crystal, symmetry, case, observed, theory, result
hexagonal zinc(II) sulfide, -, starting from the wurtzite structure, volume 19.81 Å³/atom (diffraction), DFT-PBEsol, mean atomic volume 19.2 Å^3/atom
TaNbAl6, Cmmm, -, -, PET-OMAD-S (machine-learned potential), mean atomic volume 15.6 Å^3/atom
zinc-blende gallium(III) arsenide, -, pressure: 1.5 GPa, "GaAs (F-43m) at ambient pressure: band gap 1.42 eV (300 K, bulk)", DFT-r2SCAN, calculated band gap 1.10 eV
TiWVC, P63mc, -, -, DFT (LDA), ΔHf -0.16 eV per atom
cubic BAs, F-43m, +1.2% biaxial strain in the (111) plane, unstrained BAs (F-43m): volume 13.63 Å³/atom (diffraction), DFT-r2SCAN, mean atomic volume 14.0 Å^3/atom
tantalum phosphide, "P6₃/mmc, hexagonal", -, "TaP (tetragonal, I41md): density 11.15 g/cm³ (theoretical density)", DFT-r2SCAN, calculated density 11.06 g/cm^3; average Ta-site bond length (6 nearest neighbors) 2.528 Å
PbZnS₂, "P6₃mc, hexagonal", -, -, PET-OMat-S (machine-learned potential), ΔHf -0.53 eV per atom
β-lithium nitride, "P6₃/mmc, hexagonal", -, -, PET-OMAD-S (machine-learned potential), GH 51.27 GPa; Young's modulus E in the Hill approximation 123.7 GPa; C11 138.5 GPa; C12 55.83 GPa; C13 13.33 GPa; C33 191.0 GPa
2H-silicon, -, pressure: 8 GPa, "Si (Fd-3m) at ambient pressure: longitudinal speed of sound 8.43 km/s (approximate, anisotropic), transverse speed of sound 5.34 km/s; Si (diamond cubic, Fd-3m) at ambient pressure: Poisson's ratio 0.28 (300 K, (100) orientation); Si (phase not stated) at ambient pressure: Debye temperature 645 K (low temperature limit)", DFT-PBEsol, C44 44.80 GPa; Voigt-Reuss-Hill Poisson ratio ν_VRH 0.292; longitudinal wave velocity of the polycrystalline aggregate 9.092 km/s; transverse elastic wave velocity in the polycrystal 4.926 km/s; Debye temperature ΘD from the average sound velocity 617.6 K
VNi₃, "I4/mmm, tetragonal", cell parameters taken from NbNi₃, -, DFT-PBEsol, net magnetic moment μ 0.00 μB per atom
Os, P63/mmc, -, volume 13.99 Å³/atom (diffraction), DFT-r2SCAN, mean atomic volume 14.0 Å^3/atom
ZrAg₂Zn, "Fm3̄m, cubic", -, -, DFT-PBEsol, ΔHf -0.12 eV per atom
CuAu-ordered GaAlAs₂, -, -1.2% (110) biaxial strain, -, DFT-PBEsol, (110) out-of-plane strain 1.158 %
2H-tin(IV) sulfide, "P3̄m1, trigonal", pressure: 4.5 GPa, -, PBE+D3(BJ), lowest Γ-point phonon frequency excluding acoustic modes (imaginary reported as negative) 215.8 cm-1
rutile SnO2, P42/mnm, -, -, SCAN, directional harmonic mean hole mass ⟨1/mh*⟩⁻¹ 1.421 m0
ε-cobalt monosilicide, -, -, bulk modulus 207 GPa, DFT-PBEsol, compression modulus 242 GPa